DFT results

MACE-MPA-0 (machine-learned potential) run on In4Sb3P in P-43m finished: bulk modulus = 44 GPa
DFT (PBE) run on Ge-IV finished: bulk modulus = 55 GPa [experimental value: Ge (Fd-3m): bulk modulus 74.9 GPa (298 K)]
SevenNet-l3i5 (machine-learned potential) run on YTaO4 in Cmmm finished: bulk modulus = 172 GPa
DFT (PBE) run on HgCuSTe in P-4m2, No. 115 finished: bulk modulus = 52 GPa
PBE+D3(BJ) run on HfSnSSe3 in P3m1 finished: bulk modulus = 36 GPa
MACE-MPA-0+D3(BJ) (machine-learned potential) run on GaYO3 in P3m1, No. 156 finished: bulk modulus = 97 GPa
TPSS run on MgPb3 in Pm-3m finished: bulk modulus = 44 GPa
SevenNet-l3i5 (machine-learned potential) run on Pt2Ni2Ga3Al3 in Pm finished: bulk modulus = 132 GPa
PET-OMat-S (machine-learned potential) run on rock-salt MnTe in Fm-3m, on the lattice of CrTe finished: bulk modulus = 60 GPa [experimental value: unstrained MnTe (P63/mmc): bulk modulus 54 GPa]
DFT-LDA run on wurtzite ZnO in P6_3mc, No. 186 finished: bulk modulus = 158 GPa [experimental value: bulk modulus 144 GPa (wurtzite, single crystal, average computed from measured stiffnesses)]
SevenNet-l3i5 (machine-learned potential) run on Au2AgPd in P-6m2, No. 187 finished: bulk modulus = 145 GPa
SevenNet-l3i5 (machine-learned potential) run on AgCdN in P-6m2, No. 187 finished: bulk modulus = 75 GPa
DFT (PBEsol) run on Na2TaNbO6 in P4/mmm, No. 123 finished: bulk modulus = 201 GPa
r²SCAN+D3(BJ) run on Al4PN3 in P-43m finished: bulk modulus = 167 GPa
DFT (PBE) run on HfTiC2 in P4/mmm, No. 123 finished: bulk modulus = 239 GPa
rSCAN run on YAlN2 in P4/mmm finished: bulk modulus = 190 GPa
PET-OMat-S (machine-learned potential) run on GaVCGe in P3m1 finished: bulk modulus = 98 GPa
GFN1-xTB (tight binding) run on SnSi5C6 in P3m1 finished: bulk modulus = 201 GPa
DFT (PBE) run on wurtzite ZnS in P6_3mc, No. 186 finished: bulk modulus = 70 GPa [experimental value: bulk modulus 76 GPa (single crystal)]
MACE-MPA-0 (machine-learned potential) run on WMoN2 in Cc, No. 9 (remark: doubtful) finished: bulk modulus = 448 GPa
DFT (PBE) run on BaGeO3 in Amm2, No. 38 finished: bulk modulus = 60 GPa
PBE+D4 run on Al3PAsSb in Cm, No. 8 finished: bulk modulus = 70 GPa
SevenNet-l3i5 (machine-learned potential) run on PbAg2ZrTe4 in Cmm2, No. 35 finished: bulk modulus = 12 GPa
PET-OMat-S (machine-learned potential) run on Co3Pt2Pd3 in P4mm, No. 99 finished: bulk modulus = 171 GPa
MACE-MPA-0 (machine-learned potential) run on MnPdCoNi5 in Pmm2 finished: bulk modulus = 181 GPa
SevenNet-0 (machine-learned potential) run on RbTa2O5 in Cmmm finished: bulk modulus = 164 GPa
DFT (PBEsol) run on HfTi2Nb3N6 in C2/m finished: bulk modulus = 307 GPa
MACE-MPA-0 (machine-learned potential) run on SnTiO2S2 in Cmmm finished: bulk modulus = 84 GPa
DFT (PBEsol) run on Ba2ZrNbO6 in Fm-3m finished: bulk modulus = 174 GPa
MACE-MPA-0 (machine-learned potential) run on W2PtAl5 in P4/mmm, No. 123 finished: bulk modulus = 185 GPa
DFT-LDA run on β-Co finished: bulk modulus = 264 GPa [experimental value: bulk modulus 182 GPa (300 K)]
DFT-LDA run on TiAs in Fm-3m finished: bulk modulus = 137 GPa